We ran DFT-r2SCAN on CsKAuF6 (Cm) and found that its mean electron mass is 12.00 m_e.

When intermetallic Ni2VAl (P4/mmm, No. 123) is calculated with DFT-r2SCAN, the log moment slope with log volume is 0.97 and the hydrostatic bulk modulus is 185 GPa.

We ran DFT-r2SCAN on BaZr(AsO4)2 (C2/m, No. 12) and found that its shear modulus is 32.5 GPa, its Young's modulus is 80.6 GPa, its Poisson ratio is 0.24, its density is 4.37 g/cm³, its hydrostatic bulk modulus is 42.3 GPa and its universal anisotropy index is 1.3.

We ran DFT-r2SCAN on CsLiSeO3·2H2O (Cm) and found that its mean Bader charge (Cs) is 0.89 e, its mean Bader charge (Li) is 0.90 e, its mean Bader charge (H) is 0.63 e, its mean Bader charge (Se) is 2.00 e and its mean Bader charge (O) is -1.26 e.

We ran r2SCAN+rVV10 on lanthanum aluminum telluride (La5Al2Te2) (Cmce, No. 64) and found that its energy of formation is -1.01 eV/atom.

When intermetallic Ti4MnRh (P4/mmm, No. 123) is calculated with DFT-r2SCAN, the states at the Fermi level is 0.96 per eV per atom.

We ran DFT-r2SCAN on Cu2MnSiS4 (Pmn21) and found that its mean electron mass is 3.60 m_e.

We ran DFT-r2SCAN on Y8PtZn2 (C2/m) and found that its net spin moment (with spin-orbit coupling) is 0.83 μB per formula unit.

We ran DFT-r2SCAN on scandium niobium silicide (ScNb2Si2) (P4/mbm, No. 127) and found that its field gradient Vzz (Sc) is -1.11 ×10²¹ V/m², its field gradient's asymmetry (Sc) is 0.00, its quadrupole coupling size (Sc) is 5.93 MHz, its highest NQR line (Sc) is 1.27 MHz, its field gradient Vzz (Nb) is 1.38 ×10²¹ V/m² and its field gradient's asymmetry (Nb) is 0.79.

We ran DFT-r2SCAN on aluminum rhodium selenide (AlRhSe3) (Pnma, No. 62) and found that its calculated least direct gap is 1.37 eV.

We ran DFT-r2SCAN on Ba6RhAu2O (P21/c) and found that its resistivity times mean free path along worst axis is 47.8 ×10⁻¹⁶ Ω m².

We ran DFT-r2SCAN on intermetallic Ho6Co2Ga (Immm, No. 71) and found that its net moment without 4f moments is 0.00 μB per formula unit.

We ran DFT-r2SCAN on recoil-free γ-ray resonance absorption by tin-119 in intermetallic AuGaSn2 (R3m, No. 160) and found that its mean isomer shift against CaSnO3 or SnO2 is 2.42 mm/s.

When MnPSe3 (C2/m) is calculated with r2SCAN+rVV10, the energy of formation is -0.50 eV/atom.

When intermetallic Pd5Cu4Au4 (I4/m, No. 87) is calculated with DFT-r2SCAN, the volume is 14.7 Å³/atom.

We ran DFT-r2SCAN on intermetallic AgIn (P21/m, No. 11) and found that its absorption of a small sphere in water (400 to 700 nm) is 8.3 μm²/μm³ and its absorption of a small sphere in water (700 to 1350 nm) is 2.2 μm²/μm³.

We ran DFT-r2SCAN on intermetallic Ba3Ga2Sn7 (P2/m, No. 10) and found that its electrons per atom (filled shells, Ba 5p) is 6.0, its band centre from the Fermi level (filled shells, Ba 5p) is -14.03 eV, its electrons per atom (filled shells, Ga 4s) is 1.2, its band centre from the Fermi level (filled shells, Ga 4s) is -6.90 eV, its electrons per atom (filled shells, Ga 4p) is 2.3 and its band centre from the Fermi level (filled shells, Ga 4p) is -3.92 eV.

We ran DFT-r2SCAN on AgPtPS2 (Cmc21) and found that its electron density of states mass is 0.55 m_e, its effective density of conduction states at 300 K is 1e+19 per cm³, its distance to the next conduction band is 0.30 eV, its hole mass is 0.55 m_e, its hole density of states mass is 0.64 m_e and its effective density of valence states at 300 K is 1.3e+19 per cm³.

We ran r2SCAN+U on copper titanium oxide (Cu3TiO4) (P21/c, No. 14) and found that its elastic constant (C44) is 24.3 GPa, its elastic constant (C55) is 44.7 GPa, its elastic constant (C66) is 21.3 GPa, its elastic constant (C15) is -16.0 GPa, its elastic constant (C25) is -16.5 GPa and its elastic constant (C35) is -14.3 GPa.

We ran DFT-r2SCAN on strontium indium rhodium oxide (Sr2InRhO6) (P21/c, No. 14) and found that its bulk modulus is 153 GPa.

We ran r2SCAN+rVV10 on Sr2ZnSb2 (Ibam) and found that its nearest neighbours (Zn–Sb) is 2.74 Å and its nearest neighbours (Sr–Zn) is 3.23 Å.

We ran DFT-HSE06 on K2PbHgBr6 (R3) and found that its calculated band gap is 2.16 eV.

We ran DFT-r2SCAN on AuRu(PO4)2 (P-1, No. 2) and found that its elastic constant (C44) is 35.5 GPa, its elastic constant (C55) is 53.4 GPa, its elastic constant (C66) is 40.6 GPa, its elastic constant (C14) is -10.5 GPa, its elastic constant (C15) is -33.9 GPa and its elastic constant (C16) is 0.6 GPa.

We ran DFT-r2SCAN on Pd8In2Ga (Immm) and found that its volume is 16.2 Å³/atom.

We ran r2SCAN+rVV10 on cesium lithium thallium bromide (Cs2LiTlBr5) (Cmc21, No. 36) and found that its band centre from the Fermi level (filled shells, Br 4p) is -2.10 eV.

We ran r2SCAN+rVV10 on C18H20N4 (P-1, No. 2) and found that its electron mass (at 16° from a) is 1.3 m_e, its electron mass (at 9° from [10−1]) is 5.2 m_e and its electron mass (at 6° from the normal to the ac plane) is 7.0 m_e.

We ran DFT-r2SCAN on calcium iridium phosphide (CaIr2P) (I41/amd, No. 141) and found that its mean Bader basin volume (Ca) is 12.2 Å³, its mean Bader basin volume (Ir) is 21.4 Å³ and its mean Bader basin volume (P) is 14.2 Å³.

We ran DFT-r2SCAN on intermetallic Ca3Ni2Zn3 (Pnma, No. 62) and found that its mean Bader basin volume (Ca) is 15.0 Å³, its mean Bader basin volume (Ni) is 22.2 Å³ and its mean Bader basin volume (Zn) is 24.3 Å³.

When niobium vanadium oxide (NbVO5) (P4/nmm, No. 129) is calculated with r2SCAN+SOC, the valence spin splitting is 0.00 meV, the valence spin splitting coefficient α is 0.00 eV Å, the conduction spin splitting is 0.00 meV and the conduction spin splitting coefficient α is 0.00 eV Å.

When Ba2ZnTeO6 (12-layer polytype, R-3m) is measured, the band gap is 3.52 eV (powder, UV-visible absorption). When Ba2ZnTeO6 (Fm-3m) is calculated with DFT-HSE06, the calculated least direct gap is 2.62 eV, the calculated band gap with spin-orbit coupling is 2.62 eV and the calculated least direct gap with spin-orbit coupling is 2.62 eV.

When Hf2Co3Cu4 (Fmmm) is calculated with DFT-r2SCAN, the states at the Fermi level per eV per atom of its element (Hf 5d) is 0.67, the states at the Fermi level per eV per atom of its element (Co 3d) is 0.64 and the states at the Fermi level per eV per atom of its element (Cu 3d) is 0.097.

We ran DFT-r2SCAN on intermetallic SrRhPtAl5 (Imm2, No. 44) and found that its nearest neighbours (Rh–Al) is 2.33 Å, its nearest neighbours (Pt–Al) is 2.39 Å and its nearest neighbours (Sr–Pt) is 3.34 Å.